Computed values

With DFT-LDA, we obtain for In₂ScY₃N₆ (Pmmm, #47) a computed band gap of 0.30 eV.

Calculations on Sn₄C₃Ge (P3m1, #156) (biaxially strained by -3.6% in the (112̄0) plane) with revPBE yield a computed band gap of 0.00 eV.

With r2SCAN meta-GGA, we obtain for NbWO5 (I4mm) (at 4 GPa) a computed band gap of 0.00 eV.

With HSE06@PBE, we obtain for NaK₂Cl₃ (P3̄m1, #164) a computed band gap of 6.25 eV.

With HSE06@PBE, we obtain for LaLuAl2O6 (R32) a computed band gap of 7.34 eV.

Calculations on SnCr₃O₈ (C2/m, #12) (biaxially strained by +1.5% in the (001) plane) with DFT-LDA yield a computed band gap of 0.00 eV.

With DFT (PBEsol), we obtain for sphalerite-type cadmium(II) telluride ([111] axis strained uniaxially by -1.5%) a computed band gap of 0.44 eV. In the lab, unstrained CdTe (F-43m) shows a band gap of 1.45 eV (bulk).

Calculations on WSnO₅ (Pm, #6) with revTPSS yield a computed band gap of 0.41 eV.

Calculations on an ultrathin sheet of niobium(IV) sulfide (biaxially strained in plane by +2%) with GFN1-xTB (tight binding) yield a computed band gap of 0.00 eV.

Calculations on ordered Sc₀.₅In₀.₅N (P6̄m2, #187) ([0001] axis strained uniaxially by +2.4%) with GLLB-SC yield a computed band gap of 1.17 eV.

Calculations on Si3GeSn2 (Imm2) (-1.6% uniaxial strain along [001]) with SCAN yield a computed band gap of 0.00 eV.

With DFT (PBEsol), we obtain for ordered In₀.₅Al₀.₅Sb (P3m1, #156) (+2% strain along [112̄0], no Poisson relaxation) a computed band gap of 0.26 eV.

With HSE06@PBE, we obtain for NaCl-type silver monochloride ([110] axis strained uniaxially by +0.75%) a computed band gap of 2.32 eV. Measurements on unstrained AgCl (Fm-3m) find a band gap of 3.2 eV (indirect).

Calculations on wurtzite indium monoarsenide (P6₃mc, #186) with HSE06 hybrid DFT yield a computed band gap of 0.50 eV. Experiment gives InAs (wurtzite, P63mc) a band gap of 0.48 eV (nanostructure, 10 K, polarized photocurrent spectroscopy).

With GW (G0W0@PBE), we obtain for cuprite (red copper oxide) ([111] axis strained uniaxially by -1.5%) (remark: doubtful: the result may have an error that comes from the set-up or the analysis) a computed band gap of 1.06 eV. As measured, unstrained Cu2O (cuprite, Pn-3m) has a band gap of 2.17 eV.

Calculations on anatase titanium(IV) oxide ([001] axis strained uniaxially by -2%) with HSE06 hybrid DFT yield a computed band gap of 3.51 eV. In experiments on unstrained TiO2 (anatase, I41/amd), the band gap is 3.2 eV.